Calculated properties

Formula & Symmetry & System & Method & Remark & Calculated E_g [eV] & lab value \\
\hline
BaTiO3 & Pm & - & HSEsol & - & 3.4 & BaTiO3 (P4mm): band gap = 3.4 eV \\
SnZrSe2Te2 & - & 2D form & MS2 & - & 0.0 & - \\
Pd2CuBi & No. 187 & - & LAK & - & 0.0 & - \\
InGaS3 & No. 12 & - & PBE0@PBE & - & 2.3 & InGaS3 (P61): band gap = 2.73 eV (imaging spectroscopic ellipsometry) \\
InS & Fm-3m & on the lattice of InSe & r2SCAN & - & 0.0 & unstrained InS (Pnnm): band gap = 1.9 eV (single crystal, 300 K, optical measurements) \\
CsKH6GeO6 & No. 146 & - & SCAN & - & 4.6 & - \\
AlB3N3P & No. 8 & - & GFN1-xTB (tight binding) & - & 0.4 & - \\
ferroelectric LN & No. 161 & +0.8% (10-10) biaxial strain & PBEsol & - & 3.4 & unstrained LiNbO3 (R3c): optical gap = 3.78 eV (single crystal, indirect, non-reduced crystal, optical absorption) \\
WMo3SSe7 & - & 2D form, +1% in-plane biaxial strain & GFN1-xTB (tight binding) & - & 1.3 & - \\
stannite-type CCdTS & - & +1.2% (001) biaxial strain & PBEsol & - & 0.0 & unstrained Cu2CdSnS4 (tetragonal, I-42m): band gap = 1.4 eV \\
rock-salt CaO & Fm-3m & +3% biaxial strain in the (001) plane & GW (G₀W₀@PBEsol) & - & 5.8 & unstrained CaO (NaCl type, Fm-3m): band gap = 7.0 eV (approximate value) \\
PbCdTe2 & R-3m & +1.2% uniaxial strain along [0001] & r2SCAN & doubtful: the gap is so narrow that the bands may be crossed or inverted & 0.0 & - \\
K2AgCl3 & No. 164 & - & GW (G₀W₀@PBE) & - & 4.9 & - \\
NbWMo2S8 & No. 156 & +2.25% (0001) biaxial strain & r2SCAN & - & 0.0 & - \\
KZn4PO3 & P-6m2 & - & PBE & - & 0.5 & - \\
Cs2HgF4 & No. 139 & - & PBE & - & 2.1 & - \\